DFT results

[PET-OMat-S (machine-learned potential)] Ga1 Rh6 Ti1 [P4/mmm]: lowest optical-branch frequency at the BZ center (negative for an imaginary mode) = 86.63 cm⁻¹
[SCAN] N4 Nb1 V2 Zr1 [P4/mmm]: magnetic moment = 0.52 Bohr magnetons per atom
[PBEsol] Gd1 Ge2 Ru1 [P2₁/m]: average distance from the Gd site to its 15 nearest neighbors = 3.285 Å
[PBEsol] Au2 Ni7 [P6̄2m]: isotropic aggregate VS = 1.463 km/s, elastic Debye temperature θD = 215.2 K
[LDA] X2-Y₂SiO₅ [C2/c], +0.5% biaxial strain in the (010) plane: calculated smallest direct gap = 4.772 eV; vs measured: unstrained Y2SiO5 (C2/c): optical gap = 6.69 eV (8 K)
[PET-OMat-S (machine-learned potential)] Fe1 Ni5 Pd2 [I4/mmm] (remark: without LO-TO splitting): maximum zone-center phonon frequency (no LO-TO splitting) = 276 cm⁻¹
[mBJ] Al2 As1 P1 [P4̄m2]: calculated electronic band gap = 2.01 eV
[TPSS] Nb1 O4 Y1 [P4̄m2]: direction-averaged hole mass mh (harmonic mean) = 1.320 m0
[PBEsol] Cd4BeS5 [R3m]: atomic volume = 22.6 Å³/atom
[LDA] B2 Ba1 Ga2 O7 [Cmcm]: calculated electronic band gap = 4.04 eV
[mTASK] As3 Be2 Bi1 Si2 [C2]: effective mass of electrons = 0.28 m0
[PBEsol] Cl6 K1 Y1 Zn1 [P312]: theoretical density = 2.625 g/cm^3, mean distance to the closest neighbouring atom = 2.554 Å, unit-cell parameter a = 6.584 Å, length of lattice vector c = 6.845 Å, average distance from the Zn site to its 6 nearest neighbors = 2.461 Å
[SevenNet-0 (machine-learned potential)] Al3 Ga2 N3 P2 [R3m]: ΔHf = -0.57 eV per atom
[PET-OMat-S (machine-learned potential)] Ag2 Hf1 Rb2 Te4 [C2/m], +2% biaxial strain in the (001) plane, other dimensions held: elastic strain energy = 5.256 meV/atom, average of the two in-plane principal stresses (tension taken as positive) = 1.239 GPa
[PBEsol+DMFT] Ga1 N1 Ti2 [R3̄m]: calculated electronic band gap = 0.00 eV
[PBEsol] Ag1 K1 O2 [Cmcm]: calculated electronic band gap = 1.04 eV
[DSH] C10Br8 [P21/c]: calculated smallest direct gap = 3.823 eV
[MACE-MPA-0 (machine-learned potential)] Nb1 Pd12 Ti1 V2 [I4/mmm]: Hill shear modulus = 97.08 GPa, Young's modulus (Voigt–Reuss–Hill average) = 246.9 GPa, elastic constant C11 = 323.5 GPa, elastic constant C12 = 87.94 GPa, elastic constant C13 = 131.5 GPa, elastic constant C33 = 274.1 GPa
[PET-OMat-S (machine-learned potential)] Bi1 Hf5 N4 [C2/m]: lowest optical-branch frequency at the BZ center (negative for an imaginary mode) = -37.28 cm⁻¹
[PBEsol] As2 Cr1 Cs1 S7 [C2] (remark: not the ground state): direction-averaged hole mass mh (harmonic mean) = 3.364 m0, highest spin moment of any atom = 2.603 Bohr magnetons
[MVS] As5 Ga6 P1 [C2], +1% uniaxial strain along [100]: calculated electronic band gap = 2.05 eV
[rev-vdW-DF2] NbPt2SSe5 [P3m1], at 2 GPa: atomic volume = 20.2 Å³/atom
[r²SCAN] Co5 Cu1 [Cmmm], +0.75% biaxial strain in the (100) plane: density of states within about 0.2 eV of the Fermi energy = 0.677 states/eV per atom, degree of spin polarisation around EF = -61.27 %, highest spin moment of any atom = 1.993 Bohr magnetons, elastic strain energy = 0.974 meV/atom, average of the two in-plane principal stresses (tension taken as positive) = 1.838 GPa
[r2SCAN+rVV10] Hf1 S6 Sn1 Ti1 [R3̄]: atomic volume = 21.8 Å³/atom